DFT results

ZnCd5O6 (C2/m, no. 12) by r²SCANh => calculated bandgap energy 0.9 eV [observed: ZnCd5O6 (alloy, Fm-3m): optical gap = 2.88 eV (film, optical absorption)]